compound & symmetry & system & theory & remark & V/N [Å³/atom] & observed \\
\hline
Y3TaO7 & C2221 & -3% biaxial strain in the (001) plane & MACE-MPA-0 (machine-learned potential) & - & 13.2 & unstrained Y3TaO7 (C2221): volume 13.17 Å³/atom (diffraction) \\
Sb2B3N5 & Fmm2 & - & rev-vdW-DF2 & - & 12.3 & - \\
ScBN₂ & P3m1 & under 5 GPa pressure & PBEsol & - & 9.7 & - \\
tetragonal WMgSr₂O₆ & - & -3% (001) biaxial strain & PBE & - & 12.3 & - \\
SnAgAu₂ & P6̄m2 & -2% (0001) biaxial strain & PET-OMAD-S (machine-learned potential) & - & 20.8 & - \\
Zn₃Cd₃S₅Se & P3m1 & - & MACE-MPA-0 (machine-learned potential) & - & 23.8 & - \\
Hg3SO6 & P3121 & - & rev-vdW-DF2 & - & 14.9 & Hg3SO6 (P31): volume 14.37 Å³/atom (diffraction) \\
rutile GeO₂ & - & initial symmetry Pnnm & PBE & - & 9.8 & volume 9.22 Å³/atom (diffraction) \\
Al₂Ga₂Sb₃As & R3m & +1% (112̄0) biaxial strain & CHGNet 0.3.0 (machine-learned potential) & - & 28.1 & - \\
CuNi₃ & Pmmm & - & PET-OMat-S (machine-learned potential) & - & 11.0 & - \\
BaIrO3 & Pm-3m & - & RPBE & - & 13.8 & volume 13.79 Å³/atom (diffraction) \\
AlInSc₂N₄ & P2/m & -0.5% (001) biaxial strain & LDA & - & 10.6 & - \\
CdGe₂I₆ & P3̄m1 & - & rev-vdW-DF2 & - & 35.9 & - \\
NbWS2Se2 & P-6m2 & - & PBE+D3(BJ) & - & 19.2 & - \\
NbTaSi2 & P4/mmm & - & LDA & - & 16.2 & - \\
VCrLa₂O₆ & R3̄ & - & PBEsol & not the ground state & 11.6 & - \\